Computed values

When V2Sn2S7Se [#156] (uniaxial strain ε = +2% along [11-20]) is calculated with r2SCAN+D3(BJ)-ATM, the magnetization M is 0.18 μB/atom. When In2AlGaO6 [#146] is calculated with GGA-PBE, the mean atomic volume is 11.3 Å3/atom. We ran HSE06@PBE on wurtzite cadmium sulphide (biaxially strained by +2% in the (0001) plane, cell otherwise fixed) and found that its theoretical smallest direct gap is 2.017 eV. In experiments on unstrained CdS (hexagonal, P63mc), the band gap is 2.42 eV. When niobium mononitride [#225] is calculated with GGA-PBEsol, the bulk modulus K is 336 GPa. Experimentally, it has a bulk modulus of 348 GPa. When GeCSi2O8 [#143] (external pressure of 15 GPa) is calculated with GGA-PBE, the relative change in volume ΔV/V_0 is -14.78 %. When PdAu7 [#65] (uniaxial strain ε = -2% along [100]) is calculated with GGA-PBEsol, the electronic DOS in a window of about ±0.2 eV centered on the Fermi energy is 0.328 states/eV per atom and the axial stress under uniaxial loading (tensile positive) is -1.723 GPa. When RbKCl2 [#123] (-2.4% strain along [001], no Poisson relaxation) is calculated with PBE+SOC, the theoretical smallest direct gap is 5.025 eV. When a sheet of MoSSe (-2% biaxial strain in its plane) is calculated with Stillinger-Weber (force field), the strain energy is 10.34 meV per atom and the mean in-plane 2D stress (positive = tensile) is -2.904 N/m.